Calculations on ordered Hf0.5Zr0.5Mo2 (F-43m, #216) with AM05 yield a mean atomic volume of 18 A^3/atom.
With DFT (r2SCAN), we obtain for InWN3 (R3c) a mean atomic volume of 12 A^3/atom.
Calculations on Sr2Au3Ge (R-3m, #166) (-1.5% isotropic strain within the (0001) plane) with HISS yield a mean atomic volume of 23 A^3/atom.
Calculations on WN (Pm-3m) with DFT (LDA) yield a mean atomic volume of 11 A^3/atom. When WN (P-6m2) is measured, the volume is 10.23 Å³/atom (diffraction).
With DFT-PBEsol, we obtain for Rh8CuAu (P4/m, #83) a mean atomic volume of 14 A^3/atom.
With hybrid DFT (HSE06), we obtain for ThCr2Si2-type LaNi2As2 (+1.5% isotropic strain within the (001) plane) a mean atomic volume of 17 A^3/atom.
Calculations on CsCuC2 (P42/mmc, #131) with MS-B86bl yield a mean atomic volume of 30 A^3/atom.
With HISS, we obtain for BeZnB (F-43m) a mean atomic volume of 10 A^3/atom.
Calculations on Ge7C (Pm, #6) with optB88-vdW yield a mean atomic volume of 21 A^3/atom.
Calculations on TiB2 (I41/amd, #141) with DFT (r2SCAN) yield a mean atomic volume of 8 A^3/atom. Experimentally, TiB2 (P6/mmm) has a volume of 8.55 Å³/atom (diffraction).
With rSCAN, we obtain for La2Sc2Si2N (I4/mmm, #139) a mean atomic volume of 22 A^3/atom.
Calculations on CuGa4AlTe8 (P-42m, #111) with DFT (r2SCAN) yield a mean atomic volume of 30 A^3/atom.
Calculations on BaAu2In2 (I4/mmm) with HSE12s yield a mean atomic volume of 27 A^3/atom. When BaAu2In2 (Pnma) is measured, the volume is 25.51 Å³/atom (293 K, diffraction).
Calculations on Ga2Ge2O7 (Fd-3m, #227) with hybrid DFT (HSE06) yield a mean atomic volume of 9 A^3/atom.
With SevenNet-0 (machine-learned potential), we obtain for SrPbSn2O6 (R3, #146) (-1.6% uniaxial deformation along [0001]) a mean atomic volume of 15 A^3/atom.
Calculations on CdGaSbTe (R3m, #160) (+0.75% isotropic strain within the (0001) plane) with hybrid DFT (HSE06) yield a mean atomic volume of 32 A^3/atom.